B2 AuZn / DFT (LDA) / density of states within about 0.4 eV of the Fermi energy: 0.240 states/eV per atom
Nb3 Re1 S4 Se4 (space group P3m1, No. 156), at 4 gigapascals / rSCAN / density of states within about 0.4 eV of the Fermi energy: 0.662 states/eV per atom
C3 N3 Nb2 Ti4 (space group Pm, No. 6), ε_biax = +1.6% in the (001) plane, all other strains zero / DFT (PBEsol) / density of states within about 0.4 eV of the Fermi energy: 0.345 states/eV per atom / strain-induced change in total energy: 10.27 meV atom⁻¹ / mean in-plane stress σ∥ (positive = tensile): 10.17 GPa
Cr3 Mo4 N8 Ti1 (space group P3m1, No. 156), at 6 gigapascals / DFT (PBEsol) / density of states within about 0.4 eV of the Fermi energy: 0.524 states/eV per atom
CuAl2-type CrSb₂ (space group I4/mcm, No. 140), spins antiparallel between neighbouring (100) planes / revTPSS / density of states within about 0.4 eV of the Fermi energy: 0.755 states/eV per atom / maximum local spin moment: 2.059 μB [measured: CrSb2 (marcasite, Pnnm): ordered moment = 1.94 μB (for Cr, neutron diffraction)]
Hf1 Ir1 Nb1 O8 V1 (space group Pmmm, No. 47) / DFT (PBE) / density of states within about 0.4 eV of the Fermi energy: 0.433 states/eV per atom / spin polarization P close to the Fermi level: 47.16 % / maximum local spin moment: 1.261 μB
klockmannite CuSe (space group P63/mmc), +2.4% biaxial strain in the (0001) plane, other dimensions held / DFT (LDA) / density of states within about 0.4 eV of the Fermi energy: 0.357 states/eV per atom / strain-induced change in total energy: 15.37 meV atom⁻¹ / mean in-plane stress σ∥ (positive = tensile): 5.168 GPa
Ga6 In1 N8 Y1 (space group C2/m, No. 12), at 12 gigapascals / DFT (LDA) / density of states within about 0.4 eV of the Fermi energy: 0.044 states/eV per atom
N3 Nb1 Ta2 (space group P6̄m2, No. 187) / DFT (PBEsol) / density of states within about 0.4 eV of the Fermi energy: 0.267 states/eV per atom / configurational energy (P63/mmc ordering taken as zero): 1.823 meV atom⁻¹
Pd8In2Se (space group P4/mmm) / LAK / density of states within about 0.4 eV of the Fermi energy: 0.302 states/eV per atom
Co8 Cu1 Nb1 Ti2 (space group Pmm2, No. 25), +1% (001) biaxial strain / DFT (LDA) / density of states within about 0.4 eV of the Fermi energy: 1.381 states/eV per atom
bcc In, at 1 gigapascals / DFT (PBEsol) / density of states within about 0.4 eV of the Fermi energy: 0.447 states/eV per atom / enthalpy difference with respect to the Pm3̄m structure: -84.40 meV atom⁻¹
Mo1 S4 Sn1 (space group Imma, No. 74) / DFT (PBEsol) / density of states within about 0.4 eV of the Fermi energy: 0.494 states/eV per atom
HfTi3Nb2N6 (space group P3m1) / DFT (PBEsol) / density of states within about 0.4 eV of the Fermi energy: 0.417 states/eV per atom
Hf1 N2 Ti1 (space group C2/m, No. 12), R3̄m ordered phase / DFT (PBEsol) / density of states within about 0.4 eV of the Fermi energy: 0.386 states/eV per atom / configurational energy (C2/m ordering taken as zero): -0.101 meV atom⁻¹
B1 C1 Si4 Ti12 (space group P6̄2m, No. 189) / PBE+rVV10L / density of states within about 0.4 eV of the Fermi energy: 0.619 states/eV per atom
scheelite-type CeAsO₄ / DFT (PBEsol) (remark: doubtful) / density of states within about 0.4 eV of the Fermi energy: 0.768 states/eV per atom / spin polarization P close to the Fermi level: 91.09 %
W2MoN3 (space group P3m1), -1% biaxial strain in the (0001) plane / r2SCAN+rVV10 / density of states within about 0.4 eV of the Fermi energy: 0.650 states/eV per atom
Si4 Ti1 Zr1 (space group C2/m, No. 12) / TPSS / density of states within about 0.4 eV of the Fermi energy: 0.307 states/eV per atom
Pb3SiS8 (space group R-3m), +0.8% biaxial strain in the (0001) plane / DFT (LDA) / density of states within about 0.4 eV of the Fermi energy: 0.339 states/eV per atom / strain-induced change in total energy: 0.426 meV atom⁻¹ / mean in-plane stress σ∥ (positive = tensile): 0.432 GPa
Al1 Mo4 N6 Zr1 (space group P3̄m1, No. 164) / DFT (PBE) / density of states within about 0.4 eV of the Fermi energy: 0.381 states/eV per atom
Hf5 N6 Zr1 (space group P2/m, No. 10), -1% uniaxial strain parallel to [010] / DFT (LDA) / density of states within about 0.4 eV of the Fermi energy: 0.285 states/eV per atom
Mo1 O6 Te1 (space group Pmn2₁, No. 31), ε_biax = -1.5% in the (010) plane, all other strains zero / rev-vdW-DF2 (remark: doubtful) / density of states within about 0.4 eV of the Fermi energy: 0.159 states/eV per atom
Mo2 S5 Se3 V2 (space group P3m1, No. 156) / PBE+D3(BJ) / density of states within about 0.4 eV of the Fermi energy: 0.275 states/eV per atom / spin polarization P close to the Fermi level: -17.73 % / maximum local spin moment: 0.770 μB